Simulation summary

r²SCAN predicts that Hg2I3Br [R3m] has a volume of 54.8 Å³ per atom. PBE gives PbPdEr [P-62m] a volume of 22.7 Å³ per atom. PBE gives RhMnP [Pnma] a volume of 13.2 Å³ per atom. r²SCAN predicts that NiCo2Sc3C3 [Ama2] has a volume of 13.0 Å³ per atom. r2SCAN+rVV10 gives TlAg5Se3 [P4/nbm] a volume of 21.4 Å³ per atom. r2SCAN+rVV10 gives Na2GeB3 [R-3m] a volume of 14.9 Å³ per atom. r2SCAN+rVV10 predicts that PdCsCl3 [Pm-3m] has a volume of 24.9 Å³ per atom. r2SCAN+rVV10 gives GaNaO2 [I-42d] a volume of 12.6 Å³ per atom. In experiments on GaNaO2 (Pna21), the volume is 13.12 Å³/atom (diffraction).